DFT results

Measurements on HfTe5 (Cmcm) find a = 3.974, b = 14.492, c = 13.73 Å (diffraction, on the paper's own axes). Measurements on unstrained HfTe5 (Cmcm) find a density of 6.806 g/cm³ (298 K, pycnometry). HfTe5 [Cmcm] (-3% uniaxial strain along [100]) was studied in r2SCAN+D3(BJ), where its lattice constant a equals 3.871 Å, its lattice constant c equals 13.80 Å, its density equals 6.869 g/cm³, its mean distance to the nearest neighbour equals 2.873 Å, its shortest distance from Hf to its first shell of neighbours equals 2.920 Å and its mean transverse strain equals 0.684 %. Al2TeO6 [P-31m] (+3% biaxial strain parallel to (11-20)) was studied in DFT-HSE06, where its lattice constant a equals 4.837 Å, its lattice constant c equals 4.354 Å, its density equals 5.356 g/cm³, its mean distance to the nearest neighbour equals 1.890 Å, its shortest distance from Al to its first shell of neighbours equals 1.875 Å and its longest distance from Al to its first shell of neighbours equals 1.943 Å. Within DFT-r2SCAN, Y6AsP4Bi [C2/m] (-0.8% uniaxial strain along [001]) is found to have a lattice constant a of 7.144 Å, a lattice constant b of 12.36 Å, a lattice constant c of 7.062 Å, a density of 5.324 g/cm³, a mean distance to the nearest neighbour of 2.824 Å and a shortest distance from Y to its first shell of neighbours of 2.792 Å. Within DFT-r2SCAN, TiZrGeSi3 [C2] (+1.2% [001] uniaxial strain) is found to have a lattice constant a of 5.010 Å, a lattice constant b of 8.573 Å, a lattice constant c of 5.124 Å, a density of 5.155 g/cm³, a mean distance to the nearest neighbour of 2.629 Å and a shortest distance from Ge to its first shell of neighbours of 2.608 Å. Within DFT-r2SCAN, Cu3NiCo [Imm2] is found to have a lattice constant a of 2.499 Å, a lattice constant b of 3.536 Å, a lattice constant c of 12.64 Å, a density of 9.165 g/cm³ and a mean distance to the nearest neighbour of 2.474 Å. Hg2Ge2SeS [Pmm2] was studied in DFT-PBEsol, where its lattice constant a equals 3.624 Å, its lattice constant b equals 5.417 Å, its lattice constant c equals 7.277 Å, its density equals 7.642 g/cm³ and its mean distance to the nearest neighbour equals 2.684 Å. Within DFT-r2SCAN, AlAu6 [R-3] (10 GPa) is found to have a lattice constant a of 11.75 Å, a lattice constant c of 2.865 Å, a density of 17.59 g/cm³, a mean distance to the nearest neighbour of 2.595 Å, a shortest distance from Au to its first shell of neighbours of 2.595 Å and a longest distance from Au to its first shell of neighbours of 2.926 Å. Within DFT-PBEsol, SnNiAuAg [P3m1] is found to have a lattice constant a of 3.079 Å, a lattice constant c of 8.279 Å, a density of 11.78 g/cm³ and a mean distance to the nearest neighbour of 2.638 Å. Within DFT-r2SCAN, Ni3Pt2Si4 [P3m1] is found to have a lattice constant a of 3.621 Å, a lattice constant c of 11.01 Å, a density of 9.014 g/cm³ and a mean distance to the nearest neighbour of 2.321 Å. Within DFT-r2SCAN, an isolated sheet of Ga2InTeSe2 (uniaxially strained in-plane by +1%, normal to a shortest lattice vector) is found to have a lattice constant a of 3.944 Å, a lattice constant b of 20.77 Å, a mean distance to the nearest neighbour of 2.542 Å, a height between the outermost atoms of 5.304 Å, a shortest distance from Te to its first shell of neighbours of 2.636 Å and a longest distance from Te to its first shell of neighbours of 2.804 Å. V2ZnMg3O8 [R-3m] (-2.4% [0001] uniaxial strain) was studied in DFT-r2SCAN, where its lattice constant a equals 5.959 Å, its lattice constant c equals 14.00 Å, its density equals 4.258 g/cm³, its mean distance to the nearest neighbour equals 1.884 Å, its shortest distance from Zn to its first shell of neighbours equals 2.087 Å and its longest distance from Zn to its first shell of neighbours equals 2.087 Å. Experiment gives C4H5N3O2 (P1) a = 3.898, b = 5.723, c = 6.267 Å (single crystal, 104.8 K, single-crystal X-ray diffraction, on the paper's own axes). C4H5N3O2 [P1] (6 GPa) was studied in r2SCAN+D3(BJ), where its lattice constant a equals 3.396 Å, its lattice constant b equals 5.328 Å, its lattice constant c equals 6.040 Å, its density equals 1.990 g/cm³, its mean distance to the nearest neighbour equals 1.167 Å and its shortest distance from H to its first shell of neighbours equals 1.074 Å.